Simulation summary

[HSEsol] monoclinic RuSbAs (space group P2_1/c), (010)-oriented surface, 6.4 Å thick layer: ionization potential = 5.30 eV
[r²SCAN] trigonal Al4P2AsSb (space group P3m1), (11-20)-oriented surface, 6.0 Å thick layer: ionization potential = 5.42 eV
[HSE06] orthorhombic Mg3S2Se (space group Immm), (010)-oriented surface, 13.2 Å thick layer: ionization potential = 5.61 eV
[r²SCAN] SnGe3 (space group Cmcm), (001) surface, 4.2 Å film, hydrogen-capped: ionization potential = 5.03 eV
[PBEsol] monoclinic MgSbSe2I (space group C2/m), (100)-oriented surface, 6.6 Å thick layer: ionization potential = 5.42 eV
[optPBE-vdW] monoclinic BaTiO3 (space group C2/m), (100)-oriented surface, 12.9 Å thick layer: ionization potential = 5.21 eV
[HSE06] Hg2Zn3S2Te3 (space group Imm2), (100) surface, 8.4 Å film: ionization potential = 5.50 eV
[LDA] monoclinic Y2NiF8 (space group C2/m), (110)-oriented surface, 16.5 Å thick layer: ionization potential = 5.80 eV
[HSE12] monoclinic BaGaTaO5 (space group C2/c), (010)-oriented surface, 9.4 Å thick layer: ionization potential = 6.24 eV
[PBEsol+U] hexagonal AmCl3 (space group P6_3/m), (0001)-oriented surface, 4.1 Å thick layer: ionization potential = 7.55 eV
[PBEsol] rutile TiO2, (110)-oriented surface, 6.5 Å thick layer: ionization potential = 7.52 eV [measured: ionisation energy = 8.2 eV ((110) face)]
[r2SCAN+D3(BJ)] monoclinic In3Ga2As5 (space group C2), (100)-oriented surface, 18.7 Å thick layer: ionization potential = 4.62 eV
[LDA] Ga3Al2As5 (space group I-4m2), (100) surface, 6.0 Å film: ionization potential = 5.32 eV
[HSEsol+SOC] monoclinic AgBi2O3F (space group P2_1/m), (010)-oriented surface, 8.9 Å thick layer: ionization potential = 5.94 eV
[r2SCAN+D3(BJ)] orthorhombic ErSeI (space group Pmmn), isolated sheet, 1 monolayer (remark: not the ground state): ionization potential = 6.51 eV
[HSE06] cubic TiAuAl (space group F-43m), (110)-oriented surface, 12.8 Å thick layer: ionization potential = 4.30 eV
[BEEF-vdW] rhombohedral Mg3N2 (space group R-3c), (11-20)-oriented surface, 10.8 Å thick layer: ionization potential = 3.20 eV
[HISS+SOC] tetragonal Cs2TiClBr5 (space group I4mm), (100)-oriented surface, 3.7 Å thick layer: ionization potential = 7.40 eV
[PBEsol] orthorhombic BaHOBr (space group Pnma), (010)-oriented surface, 8.6 Å thick layer: ionization potential = 6.39 eV
[PBEsol] trigonal MgHgZn2Te4 (space group P3m1), (11-20)-oriented surface, 4.4 Å thick layer: ionization potential = 5.59 eV
[WC] tetragonal InAl4Sb5 (space group I-4m2), (100)-oriented surface, 6.6 Å thick layer: ionization potential = 4.71 eV
[rVV10] Pd2SeS3 (space group Pc), sheet, 1 layer: ionization potential = 5.48 eV
[HSE06] MgCdS2 (space group P-4m2), (100) surface, 18.3 Å film: ionization potential = 6.72 eV
[r²SCAN] monoclinic Ba3WO6 (space group C2/m), (010)-oriented surface, 6.1 Å thick layer: ionization potential = 4.38 eV